| Compound | Symmetry | Case | Theory | Remark | Computed band gap [eV] | expt. |
|---|---|---|---|---|---|---|
| tetragonal tungsten trioxide | P4/ncc | - | HSE06 | - | 2.35 | WO3 (phase not stated): band gap = 2.8 eV (indirect, approximate) |
| Cd3Na2S4 | P-43m | - | GGA-PBEsol | - | 1.35 | - |
| HfTa2C3 | Immm | (010) surface, 6.7 Å film | r²SCAN | - | 0.00 | - |
| NaBH4 | P42/nmc | (001) surface, 14.5 Å film | LDA | - | 5.92 | - |
| Sn2PbO3 | P2_1/m | freestanding sheet, layer count 1 | LDA | - | 2.57 | - |
| tetradymite (Bi2Te2S) | - | - | PBE+D3(BJ) | doubtful: the gap is so narrow that the bands may be crossed or inverted | 0.10 | band gap = 0.22 eV (polycrystal, from the Seebeck coefficient against temperature) |
| MnP-type nickel germanide | - | (100) surface plane, 8.0 Å slab | WC | - | 0.00 | - |
| rutile (titanium dioxide) | - | (110) surface plane, 13.0 Å slab | HSE06 | - | 3.63 | bulk TiO2 (rutile, P42/mnm): band gap = 3.0 eV |
| Ga6TeS2Se3 | P321 | - | revPBE+D3(BJ) | - | 1.06 | - |
| BiNbLi2O6 | R-3 | (11-20) surface plane, 7.8 Å slab | BLYP | - | 0.99 | - |
| Ga2AlN3 | P3m1 | - | GGA-PBE | - | 2.17 | Ga2AlN3 (alloy, P63mc): band gap = 4.09 eV (film, photoluminescence peak) |
| PtSSe | P2_1/m | freestanding sheet, 2 ML | GGA-PBEsol | - | 0.71 | - |